Computed values

Task: estimate the HSE06 result for Cu2AgPt (space group No. 99).
Answer: near-Fermi-level density of states (DOS, window half-width ≈ 0.2 eV) 0.251 states/eV per atom and mean carrier speed at the Fermi energy 10.70 10⁵ m/s

Q: What does PET-MAD-S 1.6+D3(BJ) (machine-learned potential) give for Ga7As6Sb (space group No. 119)?
A: The lowest optical-branch frequency at the BZ center (negative for an imaginary mode) is 45.57 1/cm, the directionally averaged lattice thermal conductivity κL at 300 K is 24.15 W/(m K), the 300 K lattice thermal conductivity (LTC) transverse to the c axis is 27.90 W/(m K) and the mean phonon thermal conductivity κph at 300 K, excluding phonon-isotope scattering is 24.61 W/(m K).

Q: What does LC-ωPBE give for GaB3Sb2As2 (space group No. 8) (+2% strain applied along the [010] axis)?
A: The computed energy band gap is 5.22 eV.

Task: estimate the r2SCAN+SOC result for SnCdCu2S2Te2 (space group No. 42) (1 GPa).
Answer: cell volume per atom 25.0 Å³/atom

Task: estimate the PBEsol result for InB4P4Sb (space group No. 82) (remark: without LO-TO splitting).
Answer: highest phonon wavenumber at q = 0 (without LO–TO splitting) 710 1/cm

Task: estimate the r2SCAN+rVV10 result for Au7Ge (space group No. 225).
Answer: formation energy 0.08 eV atom⁻¹

Q: What does rVV10 give for Ir2Ru4WTa (space group No. 12)?
A: The near-Fermi-level density of states (DOS, window half-width ≈ 0.2 eV) is 0.874 states/eV per atom.

Task: estimate the HSE06 result for Cu2CoPt6W3 (space group No. 65).
Answer: formation energy -0.33 eV atom⁻¹

Q: What does HSEsol give for Mg2Bi2O7 (space group C2/m)?
A: The lowest optical-branch frequency at the BZ center (negative for an imaginary mode) is -88.89 1/cm.

Q: What does r2SCAN give for BiK2LiBr6 (space group No. 146)?
A: The C13 is 11.57 GPa, the C33 is 18.28 GPa, the C44 is 4.99 GPa, the Poisson's ratio from the Hill-averaged bulk and shear moduli is 0.367, the longitudinal sound velocity vl (polycrystalline) is 2.457 km/s and the speed of sound (shear waves, polycrystal) is 1.127 km/s.

Q: What does AM05 give for ordered In0.25Ga0.75P0.75Sb0.25 (space group No. 156)?
A: The formation energy is -0.22 eV atom⁻¹.

Task: estimate the HSE06 result for stannite Cu2MnSnS4 (space group I-42m) (+1% biaxial strain in the (110) plane).
Answer: magnetic moment 0.62 μB/atom
Experiment gives unstrained Cu2MnSnS4 (I-42m) a saturation moment per atom of 0.5875 μB (in a saturating field, 1.4 K, vibrating-sample magnetometry).

Q: What does PBEsol give for Hg4Te3S (space group P-43m)?
A: The formation energy is -0.13 eV atom⁻¹.

Task: estimate the HSE06+BSE result for Zn5Be3S8 (space group No. 156).
Answer: refractive index at 589 nm including excitonic effects 2.460

Task: estimate the PBEsol+DMFT result for VRb2Cl3F (space group No. 71) (+2.4% strain applied along the [001] axis) (remark: not the ground state).
Answer: largest long-lived d-shell local moment in the paramagnetic state 2.970 μ_B and largest instantaneous d-electron local moment 3.021 μ_B

Task: estimate the PBEsol result for ordered In0.5Ga0.5N (space group No. 156) (6 GPa).
Answer: computed energy band gap 0.42 eV
When In0.5Ga0.5N (alloy, wurtzite, P63mc) is measured, the band gap is 1.75 eV (film, 295 K, optical absorption).

Task: estimate the LDA result for SrCaAuSb (space group F-43m) (+0.75% uniaxial strain along [100]).
Answer: cell volume per atom 26.3 Å³/atom

Task: estimate the PBEsol result for Ti3TaS4Se4 (space group No. 156).
Answer: near-Fermi-level density of states (DOS, window half-width ≈ 0.4 eV) 0.591 states/eV per atom

Task: estimate the PET-OMat-S (machine-learned potential) result for NiPtLa2N (space group No. 123).
Answer: C44 19.64 GPa, Poisson's ratio from the Hill-averaged bulk and shear moduli 0.368, longitudinal sound velocity vl (polycrystalline) 3.988 km/s, speed of sound (shear waves, polycrystal) 1.821 km/s and θD from the mean sound velocity 225.8 K

Task: estimate the PET-OMat-S (machine-learned potential) result for Ti5C2N3 (space group No. 187).
Answer: lowest optical-branch frequency at the BZ center (negative for an imaginary mode) 65.59 1/cm

Task: estimate the HSEsol result for Ga2CuLiS4 (space group No. 82).
Answer: computed energy band gap 3.00 eV

Task: estimate the r2SCAN result for fcc Cu (strained +1.8% in shear between [001] and [110]).
Answer: near-Fermi-level density of states (DOS, window half-width ≈ 0.2 eV) 0.286 states/eV per atom, mean carrier speed at the Fermi energy 11.39 10⁵ m/s, intraband plasma frequency ωp (isotropic average) 9.295 eV, ρ × λ (directional average) 6.532 10⁻¹⁶ Ω m², energy relative to the unstrained structure 0.988 meV per atom and shearing stress 1.615 GPa
Experimentally, unstrained Cu (Fm-3m) has a plasma energy of 8.7 eV (Drude fit with constant interband permittivity).

Task: estimate the HSE06 result for pyrite-type SiO2 (space group Pa-3) (at 6 GPa) (remark: without LO-TO splitting).
Answer: highest phonon wavenumber at q = 0 (without LO–TO splitting) 859 1/cm
In experiments on SiO2 (rutile (stishovite), P42/mnm) at ambient pressure, the highest zone-centre phonon is 967 cm⁻¹ (Raman scattering).

Q: What does PBEsol give for Sc2AsTe (space group No. 166)?
A: The ab-plane electron-phonon resistivity at 300 K is 18.15 μΩ cm, the phonon-limited resistivity along the c axis at 300 K is 42.27 μΩ cm, the λe-ph is 0.247 and the conduction-electron mean free path at 300 K is 8.085 nm.

Q: What does LDA give for RuMoWTa (space group No. 216)?
A: The lowest optical-branch frequency at the BZ center (negative for an imaginary mode) is 122.8 1/cm.

Q: What does r2SCAN give for Sn3Bi2P6 (space group No. 160)?
A: The formation energy is 0.10 eV atom⁻¹.

Q: What does PBEsol give for BaPdSnSi2 (space group I4mm)?
A: The near-Fermi-level density of states (DOS, window half-width ≈ 0.2 eV) is 0.354 states/eV per atom, the G_VRH is 41.15 GPa, the polycrystalline Young's modulus (Hill) is 105.5 GPa, the C11 is 132.4 GPa, the C12 is 56.09 GPa and the C13 is 55.74 GPa.

Q: What does MACE-MPA-0 (machine-learned potential) give for TiNbZr2Si4 (space group No. 6)?
A: The cell volume per atom is 16.4 Å³/atom.

Q: What does PET-OMat-S (machine-learned potential) give for Sc4Sb2AsTe (space group No. 65)?
A: The K0 is 68 GPa.

Task: estimate the PBEsol result for W5V3 (space group No. 229) (under biaxial strain of -0.75% in the (110) plane).
Answer: lowest optical-branch frequency at the BZ center (negative for an imaginary mode) 151.1 1/cm

Task: estimate the r2SCAN result for Cd3Ga2 (space group P-3m1).
Answer: formation energy 0.13 eV atom⁻¹

Task: estimate the r2SCAN result for Na2TeCl4I2 (space group I4/m).
Answer: cell volume per atom 33.8 Å³/atom